Computed values

crystal  space group  case  experimental value  method  result
rhombohedral Sr2Pd3Pt  R-3m  -  -  r2SCAN meta-GGA  calculated electronic band gap 0.00 eV
ilmenite-type LiNbO3  R-3  -  volume 11.26 Å³/atom (diffraction)  r2SCAN meta-GGA  atomic volume 11.1 Å³/atom
rhombohedral Sr3CuZnSb3  R3  -  -  GGA-PBE  magnetic moment per atom 0.00 μB per atom
Li2ZrF6  P21/c  -  -  r2SCAN meta-GGA  static k value 9.0
rhombohedral bismuth chloride (BiCl3)  R-3  -  -  HSE06 hybrid DFT  calculated Eg (direct) 4.16 eV
ScTaO2F4  Amm2  -  -  HSE06 hybrid DFT  calculated Eg (direct) 4.85 eV
rhombohedral CaBeAsF  R-3m  temperature: 300  -  Boltzmann equation in PET-MAD, on a structure that the potential relaxed and DFT didn't  Tr(κL)/3 at 300 K (BTE, ML interatomic potential) 11.91 W/mK; highest principal lattice thermal conductivity at 300 K from the Peierls–Boltzmann equation with a machine-learned force field 13.94 W/mK; κL along the lowest-κ direction at 300 K (MLIP, BTE) 7.85 W/mK; lattice thermal conductivity anisotropy ratio κ_max/κ_min at 300 K (BTE, machine-learned potential) 1.77; mean phonon thermal conductivity κph at 300 K for isotopically pure material (Boltzmann transport, machine-learned force field) 12.00 W/mK; average phonon linewidth-to-frequency ratio at 300 K from the Boltzmann transport equation with a machine-learned interatomic potential 1.2 %
K2PtP2  Cmcm  -  -  r2SCAN meta-GGA  atomic volume 27.9 Å³/atom
monoclinic Ca6Ti5GeO18  P21  -  -  r2SCAN meta-GGA  magnetic moment per atom 0.00 μB per atom
cubic Ta3N4  Pm-3m  wavelength: 633, thickness: 20  -  GGA-PBE  b* (yellowness/blueness) -14; CIELAB chroma C*ab 20; flat-surface absorptance averaged over the solar spectrum 34 %; visible light transmittance of a 20 nm thick film 25 %; photon-energy span of the hyperbolic band 0.00 eV
CsRbSe  P4/nmm  -  -  HSE06 hybrid DFT  calculated Eg (direct) 2.77 eV
hexagonal NaAu2Al  P63/mmc  -  -  r2SCAN+rVV10  principal EFG component Vzz at Al 3.45 10²¹ V/m²; ηQ(Al) 0.00; highest ²⁷Al NQR frequency 3.67 MHz
trigonal BiSbSe2Br2  P3m1  -  -  r2SCAN+rVV10  theoretical density 5.84 g/cm3; energy above the convex hull of competing phases 28 meV per atom; cohesive energy 2.82 eV per atom
rhombohedral NaHf3N4  R-3m  -  -  r2SCAN meta-GGA  formation energy from the elements -1.70 eV per atom
cubic barium hydroxide iodide (Ba(OH)I)  P213  -  -  r2SCAN meta-GGA  maximum longitudinal piezoelectric stress coefficient 0.02 C/m²; dh 0.0 pC/N; maximum electromechanical coupling coefficient k_t² 0.0 %; highest piezoelectric coupling k² for thickness-shear vibration 0.0 %; largest transverse piezoelectric stress coefficient e31,f of a film clamped in plane 0.02 C/m²; maximum piezoelectric energy-harvesting FOM (e31,f)²/(ε_0ε_r) 0.0 GPa
tetragonal Zr2NiSb3  P-4m2  -  -  a learned potential, on a structure that the potential relaxed and DFT didn't  volume of the MLFF-optimized structure without DFT optimization 21.20 Å³/atom; formation energy from a machine-learning potential on its own relaxed structure without DFT relaxation -0.580 eV per atom; MLP-predicted formation energy with respect to competing phases for a structure relaxed by the MLP only, without DFT 163 meV per atom
orthorhombic DyPtGa  Pnma  -  -  r2SCAN, at 300 K with vibrations  r2SCAN volume at 300 K including vibrational effects 19.48 Å³/atom
rhombohedral InGeSe3  R-3  -  -  r2SCAN+rVV10  calculated EP at the smallest direct gap 0.00 eV; calculated offset of the absorption edge above Eg 0.64 eV
tetragonal CaCd3Ge4P8  P-4  -  -  r2SCAN meta-GGA  atomic volume 23.2 Å³/atom
tetragonal CsB(OH)4  P4/n  spin polarisation off  -  r2SCAN meta-GGA  formation energy from the elements -1.64 eV per atom
monoclinic Li4CaSn4Te7  P21/m  -  -  r2SCAN+rVV10  theoretical density 5.23 g/cm3; energy above the convex hull of competing phases 19 meV per atom; cohesive energy 3.31 eV per atom
tetragonal LaOsPtSi2  I-4m2  -  -  r2SCAN+rVV10  atomic volume 17.7 Å³/atom
tetragonal Mg2PdPt4Zn3  P4mm  -  -  r2SCAN meta-GGA  theoretical density 12.91 g/cm3; energy above the convex hull of competing phases -2 meV per atom; cohesive energy 4.21 eV per atom; D(EF) 0.21 per eV per atom
trigonal Ba6Rh2As  P-31m  -  -  r2SCAN meta-GGA  formation energy from the elements -0.48 eV per atom
orthorhombic Sr2Zn2SbP3  Imm2  -  -  r2SCAN meta-GGA  theoretical density 4.79 g/cm3; energy above the convex hull of competing phases 67 meV per atom; cohesive energy 3.19 eV per atom; D(EF) 0.02 per eV per atom
ReCoB  Pnma  -  -  r2SCAN meta-GGA  theoretical density 14.48 g/cm3; energy above the convex hull of competing phases 27 meV per atom; cohesive energy 6.37 eV per atom; D(EF) 0.62 per eV per atom
cubic Lu2RhPd  Fm-3m  -  -  r2SCAN meta-GGA  theoretical density 12.08 g/cm3; energy above the convex hull of competing phases 14 meV per atom; cohesive energy 5.52 eV per atom; D(EF) 0.50 per eV per atom
trigonal HgAs2O6  P-31m  -  -  r2SCAN meta-GGA  theoretical density 7.16 g/cm3; energy above the convex hull of competing phases -55 meV per atom; cohesive energy 3.72 eV per atom
cubic gold(I) nitride (Au3N)  Pm-3m  -  -  r2SCAN meta-GGA  formation energy from the elements 0.83 eV per atom
tetragonal SrBeAsH  P4/nmm  -  -  r2SCAN meta-GGA  p-type Fermi surface complexity factor Nv*K* at 10²⁰ cm⁻³ and 600 K 2.8; ratio of best-axis to polycrystalline power factor (n-type) 1.36
LiTh3AsO5  P4/nmm  -  -  r2SCAN meta-GGA  formation energy from the elements -3.46 eV per atom
cubic Yb4Rh7Ge6  Im-3m  -  -  r2SCAN meta-GGA  formation energy from the elements -0.88 eV per atom